Simulation summary

Calculations on a (110)-oriented film of Co2PtNi2 (approximately 7 Å thick, indexed in the ordered unit cell, with Mn on the outermost Pt sites) with HSE06 hybrid DFT yield a calculated band gap of 0.00 eV.
With HSE06 hybrid DFT, we obtain for the (11-20) face of trigonal SrMg2As2 (#164) (t_film = 17.6 Å) a calculated band gap of 1.95 eV.
Calculations on the (010) face of triclinic V2Ni13 (#2) (t_film = 11.4 Å) with HISS yield a calculated band gap of 0.00 eV.
With r2SCAN meta-GGA, we obtain for MgHgS2 (Pmc21) a calculated band gap of 1.63 eV.
Calculations on the (10-10) surface of SrCu3 (P63/mmc) (10.8 Å film) with HSE06 hybrid DFT yield a calculated band gap of 0.00 eV.
Calculations on orthorhombic ordered Ba0.5Sr0.5O (#65) with DSH yield a calculated band gap of 4.77 eV.
With r2SCAN meta-GGA, we obtain for the (100) face of monoclinic Tc2P3 (#12) (t_film = 10.2 Å) a calculated band gap of 0.00 eV.
Calculations on the (101) face of tetragonal NaTlO2 (#141) (t_film = 4.3 Å) with r2SCAN meta-GGA yield a calculated band gap of 1.78 eV.
Calculations on the (101) surface of BaCaPb (P4/nmm) (8.9 Å film) with HSE06 hybrid DFT (remark: doubtful: the gap is so narrow that the bands may be crossed or inverted) yield a calculated band gap of 0.11 eV.
Calculations on rhombohedral Ti2Te2P (#166) with DFT-LDA yield a calculated band gap of 0.00 eV. As measured, it has a band gap of 0 eV (rhombohedral tetradymite type, metallic, no gap).
Calculations on cubic K2IrBr6 with BEEF-vdW yield a calculated band gap of 0.00 eV.
With HSEsol, we obtain for the (100) face of monoclinic LaAuO3 (#11) (t_film = 7.6 Å) a calculated band gap of 3.28 eV.
With r2SCAN meta-GGA, we obtain for monoclinic Sc3In2Te6 (#12) a calculated band gap of 0.00 eV.
Calculations on a (100)-oriented film of ZrPd2Al5 (approximately 10 Å thick, indexed in the ordered unit cell, with Cd on the outermost Al sites) with HISS yield a calculated band gap of 0.00 eV.
Calculations on the (100) surface of BaCoNiP2 (I-4m2) (5.7 Å film) with HSE06 hybrid DFT yield a calculated band gap of 0.00 eV.
With optB88-vdW, we obtain for the (100) face of tetragonal SrHfIr2Al (#119) (t_film = 8.5 Å) a calculated band gap of 0.00 eV.